Simulation summary

rock-salt NbC (#225), at 6 GPa | PBEsol | room-temperature resistivity: 16.2 μΩ·cm [experiment: NbC (Fm-3m) at ambient pressure: resistivity = 50 μΩ cm (298 K, approximate value, very pure stoichiometric carbide)]
hcp Re (P63/mmc), at 5 GPa | rev-vdW-DF2 | cell volume per atom: 14.6 Å³/atom [experiment: Re (P63/mmc) at ambient pressure: volume = 14.71 Å³/atom (diffraction)]
geikielite (MgTiO3) (R-3), at 7.5 GPa | PET-OMAD-S (machine-learned potential) | elastic tensor component C$_{44}$: 93.65 GPa | VRH Poisson's ratio: 0.298 | isotropic aggregate V$_P$: 8.961 km s⁻¹ | S-wave velocity of the polycrystalline material: 4.810 km s⁻¹ | θ$_D$^el: 747.6 K [experiment: MgTiO3 (R-3) at ambient pressure: Debye temperature = 687 K (from elastic constants, from the density and sound velocities measured by Liebermann); MgTiO3 (ilmenite structure, R-3) at ambient pressure: longitudinal speed of sound = 8.38 km/s (polycrystal), transverse speed of sound = 4.49 km/s (polycrystal)]
CuBr (#186) | TPSS | calculated direct band gap: 0.780 eV [experiment: CuBr (cubic, F-43m): band gap = 2.94 eV (300 K, direct)]
AlB$_3$N$_4$ (#215), +3.38% shear strain between [110] and [001] | GW (G0W0@PBE) | calculated energy gap: 4.92 eV
CdI2-type PdTe$_2$, +1.2% biaxial strain in the (0001) plane | PBEsol | product of resistivity and electron mean free path in the ab plane: 11.67 10⁻¹⁶ Ω m² | ρλ along the c-axis: 14.52 10⁻¹⁶ Ω m² | energy relative to the unstrained structure: 2.580 meV/atom | mean in-plane normal stress in the tension-positive convention: 1.442 GPa
Li$_2$MgTl (#225) | LDA | bulk modulus B$_0$: 35 GPa
2H-SiC (P63mc), +1.5% biaxial strain in the (10-10) plane | GFN1-xTB (tight binding) | cell volume per atom: 11.6 Å³/atom [experiment: unstrained SiC (P63mc): volume = 10.34 Å³/atom (diffraction)]